orthorhombic Mg<sub>4</sub>Pd<sub>3</sub>Cu [Fmmm, orthorhombic] / DFT (r2SCAN) / lattice constant a: 6.256 Å / lattice constant b: 6.314 Å / lattice constant c: 12.65 Å / density: 6.378 g/cm³ / mean distance to the nearest neighbour: 2.722 Å
orthorhombic Rh<sub>2</sub>Pd<sub>3</sub>Pt<sub>3</sub> [C222, orthorhombic] / DFT (r2SCAN) / lattice constant a: 5.520 Å / lattice constant b: 7.738 Å / lattice constant c: 5.534 Å / density: 15.60 g/cm³ / mean distance to the nearest neighbour: 2.748 Å
tetragonal lanthanum arsenate (LaAsO<sub>4</sub>) [I4<sub>1</sub>/amd, tetragonal] / hybrid DFT (HSE06) / lattice constant a: 7.403 Å / lattice constant c: 6.558 Å / density: 5.135 g/cm³ / mean distance to the nearest neighbour: 1.822 Å / shortest distance from La to its first shell of neighbours: 2.459 Å / longest distance from La to its first shell of neighbours: 2.560 Å
tetragonal YScSe [P4/nmm, tetragonal], -0.8% biaxial strain in the (001) plane / DFT (r2SCAN) / lattice constant a: 4.010 Å / lattice constant c: 8.085 Å / density: 5.437 g/cm³ / mean distance to the nearest neighbour: 2.894 Å / shortest distance from Sc to its first shell of neighbours: 2.835 Å / longest distance from Sc to its first shell of neighbours: 2.882 Å
TaV<sub>2</sub> Laves phase [Fd-3m, cubic] / DFT-PBEsol / lattice constant a: 7.052 Å / density: 10.71 g/cm³ / mean distance to the nearest neighbour: 2.637 Å; vs measured: a = 7.16 Å (diffraction)
hexagonal Y<sub>3</sub>Au<sub>2</sub>Ag<sub>3</sub> [P-62m, hexagonal], +3% uniaxial strain along [11-20] / DFT (r2SCAN) / lattice constant a: 7.471 Å / lattice constant c: 3.716 Å / density: 8.932 g/cm³ / mean distance to the nearest neighbour: 2.936 Å / shortest distance from Y to its first shell of neighbours: 2.947 Å / longest distance from Y to its first shell of neighbours: 3.439 Å
tetragonal CrCo<sub>2</sub>PdN [P4/mmm, tetragonal], +2.4% uniaxial strain along [001] / DFT (r2SCAN) / lattice constant a: 3.771 Å / density: 8.412 g/cm³ / mean distance to the nearest neighbour: 2.068 Å / mean transverse strain: -0.623 %
Al3B3N4P2 [P3m1] / r2SCAN+rVV10 / lattice constant a: 2.901 Å / lattice constant c: 17.39 Å / density: 3.032 g/cm³ / mean distance to the nearest neighbour: 1.732 Å
tetragonal Mg<sub>2</sub>SnSiN<sub>4</sub> [I-42m, tetragonal], at 4.5 GPa / hybrid DFT (HSE06) / lattice constant a: 4.462 Å / lattice constant c: 9.393 Å / density: 4.465 g/cm³ / mean distance to the nearest neighbour: 1.863 Å / shortest distance from Sn to its first shell of neighbours: 2.062 Å / longest distance from Sn to its first shell of neighbours: 2.062 Å
monoclinic Ag<sub>9</sub>Cu<sub>3</sub>Sn<sub>4</sub> [Pm, monoclinic], -1.5% biaxial strain in the (010) plane / DFT (r2SCAN) / lattice constant a: 5.941 Å / lattice constant b: 4.723 Å / lattice constant c: 9.941 Å / density: 9.742 g/cm³ / mean distance to the nearest neighbour: 2.808 Å / shortest distance from Ag to its first shell of neighbours: 2.734 Å
CoNiCu [P3m1] / DFT-PBEsol / lattice constant a: 2.462 Å / lattice constant c: 6.100 Å / density: 9.393 g/cm³ / mean distance to the nearest neighbour: 2.434 Å / shortest distance from Co to its first shell of neighbours: 2.419 Å / longest distance from Co to its first shell of neighbours: 2.516 Å
hexagonal Pt<sub>2</sub>B [P6<sub>3</sub>/mmc, hexagonal] / DFT (r2SCAN) / lattice constant a: 2.924 Å / lattice constant c: 10.35 Å / density: 17.37 g/cm³ / mean distance to the nearest neighbour: 2.184 Å
tetragonal indium bismuthide (InBi) [P4/mmm, tetragonal], at 2 GPa / DFT (r2SCAN) / lattice constant a: 3.367 Å / lattice constant c: 5.050 Å / density: 9.390 g/cm³ / mean distance to the nearest neighbour: 3.367 Å / shortest distance from Bi to its first shell of neighbours: 3.367 Å / longest distance from Bi to its first shell of neighbours: 3.471 Å
Sn3Ge2Si3 [P3m1] / DFT (r2SCAN) / lattice constant a: 4.146 Å / lattice constant c: 13.94 Å / density: 4.688 g/cm³ / mean distance to the nearest neighbour: 2.512 Å / shortest distance from Sn to its first shell of neighbours: 2.565 Å / longest distance from Sn to its first shell of neighbours: 2.724 Å
Co3Si [P63/mmc], +3% uniaxial strain along [0001] / DFT (r2SCAN) / lattice constant a: 4.861 Å / lattice constant c: 4.026 Å / density: 8.258 g/cm³ / mean distance to the nearest neighbour: 2.425 Å / shortest distance from Si to its first shell of neighbours: 2.431 Å / longest distance from Si to its first shell of neighbours: 2.456 Å; vs measured: unstrained Co3Si (P63/mmc): a = 4.98, c = 4.07 Å (powder)
VSnPtS6 [Cm] / r2SCAN+D3(BJ) / lattice constant a: 12.75 Å / lattice constant b: 3.514 Å / lattice constant c: 8.213 Å / density: 5.153 g/cm³ / mean distance to the nearest neighbour: 2.405 Å / β of the conventional cell: 102.6 °
orthorhombic V<sub>6</sub>WFe [Amm2, orthorhombic], -0.5% biaxial strain in the (001) plane / DFT (r2SCAN) / lattice constant a: 4.196 Å / lattice constant b: 5.939 Å / lattice constant c: 8.368 Å / density: 8.684 g/cm³ / mean distance to the nearest neighbour: 2.547 Å / shortest distance from V to its first shell of neighbours: 2.533 Å
tetragonal Cs<sub>2</sub>TaOBr<sub>5</sub> [I4mm, tetragonal] / hybrid DFT (HSE06) / lattice constant a: 7.569 Å / lattice constant c: 11.42 Å / density: 4.377 g/cm³ / mean distance to the nearest neighbour: 2.682 Å / shortest distance from Ta to its first shell of neighbours: 1.729 Å / longest distance from Ta to its first shell of neighbours: 1.729 Å
monoclinic Zr<sub>3</sub>In<sub>2</sub>S<sub>6</sub> [C2/m, monoclinic], -1.5% biaxial strain in the (010) plane / DFT (r2SCAN) / lattice constant a: 6.197 Å / lattice constant b: 10.96 Å / lattice constant c: 7.819 Å / density: 4.510 g/cm³ / mean distance to the nearest neighbour: 2.664 Å / shortest distance from S to its first shell of neighbours: 2.578 Å
tetragonal Na<sub>2</sub>Zn<sub>2</sub>AsP [P-4m2, tetragonal] / DFT-PBEsol / lattice constant a: 4.344 Å / lattice constant c: 6.145 Å / density: 4.047 g/cm³ / mean distance to the nearest neighbour: 2.649 Å
orthorhombic Nb<sub>6</sub>Cr<sub>5</sub>Ni [Immm, orthorhombic], -3.6% uniaxial strain along [001] / DFT (r2SCAN) / lattice constant a: 4.470 Å / lattice constant b: 6.205 Å / lattice constant c: 12.57 Å / density: 8.346 g/cm³ / mean distance to the nearest neighbour: 2.594 Å / shortest distance from Ni to its first shell of neighbours: 2.640 Å
Fe7Ni [Cmmm], +1.2% biaxial strain in the (001) plane / DFT-PBEsol / lattice constant a: 2.839 Å / lattice constant b: 3.975 Å / lattice constant c: 15.58 Å / density: 8.495 g/cm³ / mean distance to the nearest neighbour: 2.406 Å / shortest distance from Ni to its first shell of neighbours: 2.405 Å
orthorhombic GaSc<sub>2</sub>N<sub>3</sub> [Cmcm, orthorhombic], +3% biaxial strain in the (100) plane / DFT (r2SCAN) / lattice constant a: 3.450 Å / lattice constant b: 19.57 Å / lattice constant c: 4.638 Å / density: 4.277 g/cm³ / mean distance to the nearest neighbour: 2.034 Å / shortest distance from Ga to its first shell of neighbours: 1.936 Å
rhombohedral cobalt metastannate (CoSnO<sub>3</sub>) [R-3, rhombohedral], -3% uniaxial strain along [0001] / hybrid DFT (HSE06) / lattice constant a: 5.330 Å / lattice constant c: 13.67 Å / density: 6.687 g/cm³ / mean distance to the nearest neighbour: 2.032 Å / shortest distance from Co to its first shell of neighbours: 2.051 Å / longest distance from Co to its first shell of neighbours: 2.225 Å